First-principles data

- Zr2S3Te (P3m1): r²SCAN+D3(BJ) min. optical phonon freq. at Γ (imag. as negative) 26.40 cm-1
- WZrC2 (P-6), on the lattice of WTiC2: HSE06 calculated bandgap 0.00 eV
- monoclinic CaTiF5 (C2/c): PBEsol magnetic moment per atom 0.14 μ_B/atom
- tetragonal Ba2SrRuO6 (I4/m), -1.5% biaxial strain in the (001) plane: PBEsol+DMFT (remark: not the ground state) highest long-lived on-site d-electron moment in the paramagnetic (PM) phase 1.464 Bohr magnetons, largest instantaneous d-shell magnetic moment 2.106 Bohr magnetons, mass enhancement factor 2.363
- hexagonal SrPt6B2 (P6/mmm): LDA electronic density of states near the Fermi level (within about 0.2 eV) 0.278 states/eV per atom
- trigonal IrAg2CuAl4 (P3m1), +0.8% uniaxial strain along [11-20]: rev-vdW-DF2 electronic density of states near the Fermi level (within about 0.2 eV) 0.235 states/eV per atom
- tetragonal ordered Hg0.5Zn0.5SiP2 (I-4): PBEsol (remark: without LO-TO splitting) highest Γ-point phonon frequency 488 cm-1
- monoclinic SrZrP2O8 (C2/m): PBEsol (remark: without LO-TO splitting) highest Γ-point phonon frequency 1180 cm-1
- tetragonal Sr4MgO5 (I4/mmm): PBEsol min. optical phonon freq. at Γ (imag. as negative) -220.3 cm-1, relative permittivity εr (electronic contribution, averaged over directions) 3.887, isotropically averaged refractive index n(λ → ∞) 1.972, refractive index difference ne − no -0.002
- trigonal ordered Sn0.5Ge1.5C (P3m1), +1.6% biaxial strain in the (0001) plane, other dimensions held: PBEsol min. optical phonon freq. at Γ (imag. as negative) 68.17 cm-1
- orthorhombic Lu2CuO4 (Cmce), on the lattice of La2CuO4: r²SCAN (remark: without LO-TO splitting) highest Γ-point phonon frequency 557 cm-1
- Na2Te5 (C2/m): HSE06 calculated Eg^dir 0.662 eV
- Ca4AsSbO (I4mm), +1.6% biaxial strain in the (100) plane, other dimensions held: evGW@r²SCAN (remark: doubtful: differences from other cells or methods may come from unequal k-meshes, smearings or other settings) calculated Eg^dir 2.939 eV
- tetragonal ordered InP0.8As0.2 (I-4m2): r²SCAN heat of formation -0.37 eV atom⁻¹
- monoclinic Cu2CoSiS4 (Pc): r²SCAN (remark: not the ground state) magnetic moment per atom 0.38 μ_B/atom
- monoclinic Cs2ThI4Br2 (C2/m): HSE06 (remark: doubtful: it includes the strain energy of another functional's geometry) formation energy referenced to the P-3m1 phases of Cs2ThI6 and Cs2ThBr6 -0.722 meV atom⁻¹
- CoFe (R-3m): PBEsol+SOC calculated bandgap 0.00 eV [experimental value: CoFe (phase not stated): band gap 0 eV (metallic, no gap)]
- tetragonal GaAl2As2Sb (I-4m2), +2.25% uniaxial strain along [100]: r²SCAN min. optical phonon freq. at Γ (imag. as negative) 69.15 cm-1, average lattice thermal conductivity at room temperature 34.25 W/(m K), in-plane (⊥ c) lattice thermal conductivity at room temperature 37.89 W/(m K), average lattice thermal conductivity of the isotopically pure crystal at room temperature 34.97 W/(m K)
- hexagonal TaAu2 (P6/mmm): PBEsol+SOC volume 16.7 A^3/atom
- trigonal AgAlS2 (P3m1), +1% biaxial strain in the (10-10) plane: SCAN+rVV10 volume 18.3 A^3/atom [experimental value: unstrained AgAlS2 (P3m1): volume 18.14 Å³/atom (diffraction)]
- TaCoSi (F-43m): PET-OMat-S (machine-learned potential) bulk modulus B0 192 GPa
- Rb2CaI3Cl (Immm): EV93 relative permittivity εr (electronic contribution, averaged over directions) 2.820, isotropically averaged refractive index n(λ → ∞) 1.679
- monoclinic Li2PbGeS3Se (Cm), +2% biaxial strain in the (010) plane: r²SCAN volume 22.4 A^3/atom
- tetragonal Na2O (P4_2/mnm): PBEsol highest Γ-point phonon frequency of the simulation cell 382.5 cm-1